Simulation summary

TiMo2S8 (space group P-3m1), on the lattice of ZrMo2S8 / DFT-LDA (remark: doubtful: the gap is so narrow that the bands may be inverted) / directionally averaged hole effective mass (harmonic mean): 0.791 m_e
PtPd₃Ga₄ (space group #146) / r2SCAN meta-GGA / ΔHf: -0.7 eV per atom
Co2Rh2NiAg (space group Amm2) / SevenNet-0 (machine-learned potential) / volume per atom: 13 A^3/atom
Sn (space group Cmcm) / TM / DOS near EF (about ±0.4 eV): 0.497 states/eV per atom
TiPt2Se3Te3 (space group P31m), +1.2% biaxial strain in the (0001) plane / rev-vdW-DF2 / DOS near EF (about ±0.2 eV): 0.210 states/eV per atom / strain-induced change in total energy: 1.993 meV atom⁻¹ / average in-plane stress (σxx + σyy)/2 (tensile > 0): 1.109 GPa
Nb2Co2GaSb (space group I-42d) / DFT-LDA / calculated VBM–CBM gap: 0.7 eV
zircon-type lutetium vanadate (space group #141), biaxial ε∥ = -1.5%, (001) plane / HSE06 hybrid DFT / volume per atom: 13 A^3/atom; vs measured: unstrained LuVO4 (I41/amd): volume 12.80 Å³/atom (298 K, diffraction)
CuHg₂GaSe₄ (space group #39) / r2SCAN meta-GGA / volume per atom: 25 A^3/atom
AlB2-type MnB2 (space group P6/mmm), +2.25% shear strain between [1-100] and [0001] / r2SCAN meta-GGA (remark: doubtful: the result may have an error that comes from the set-up or the analysis) / maximum spin magnetic moment on a single atom: 2.983 Bohr magnetons; vs measured: unstrained MnB2 (P6/mmm): ordered moment 2.6 μB (for Mn, 77 K)
Cd₂PtO₄ (space group #65) / BEEF-vdW / volume per atom: 15 A^3/atom
Ta2O5 (space group C2/m) / HSE06 hybrid DFT / calculated direct gap Eg,dir: 4.890 eV / median of the optical transition energies: 9.637 eV; vs measured: Ta2O5 (Amm2): band gap 4.0 eV (powder, diffuse reflectance)
NpPSe (space group #129) / r2SCAN meta-GGA / DOS near EF (about ±0.2 eV): 0.630 states/eV per atom / spin polarisation of the electronic states near the Fermi level: 80.57 % / maximum spin magnetic moment on a single atom: 3.488 Bohr magnetons
C₄N₅S₃ (space group #2), +1% [010] uniaxial strain / r2SCAN+D4 / volume per atom: 14 A^3/atom; vs measured: unstrained C4N5S3 (P-1): volume 13.91 Å³/atom (293 K, diffraction)
Pt₅Ag (space group #123) / r2SCAN meta-GGA / volume per atom: 16 A^3/atom
InAlN2 (space group P-3m1) / RPA@r2SCAN (remark: doubtful: it includes the strain energy of another functional's geometry) / ΔHf: -0.5 eV per atom
Sr2LaNbO6 (space group C2/m) / r2SCAN meta-GGA (remark: doubtful) / effective mass of electrons: 0.93 m_e
ordered Ga₀.₅Al₀.₅As (space group #115) / r2SCAN meta-GGA / calculated direct gap Eg,dir: 1.630 eV
W₃Ir (space group #223) / MACE-MPA-0 (machine-learned potential) (remark: without LO-TO splitting) / highest Γ-point phonon frequency: 156 cm⁻¹
disodium sulfite (space group #14) / SevenNet-0 (machine-learned potential) / lowest zone-centre optic mode frequency (negative when imaginary): 52.49 cm⁻¹
SbB3N2P2 (space group P3m1) / RPA@r2SCAN / ΔHf: 0.0 eV per atom
Mn₂Ta₂CSi₂ (space group #139) / DFT-LDA / volume per atom: 12 A^3/atom
LaScAl2O6 (space group P-3m1) / PBE0 / calculated VBM–CBM gap: 5.8 eV
GeSi10C5 (space group P3m1), at 16 GPa / SevenNet-0 (machine-learned potential) / volume per atom: 12 A^3/atom
La₂FePdGe₄ (space group #38), collinear AFM, moments changing sign from one (100) plane to the next / DFT (PBEsol) / net magnetic moment μ: 0.0 Bohr magnetons per atom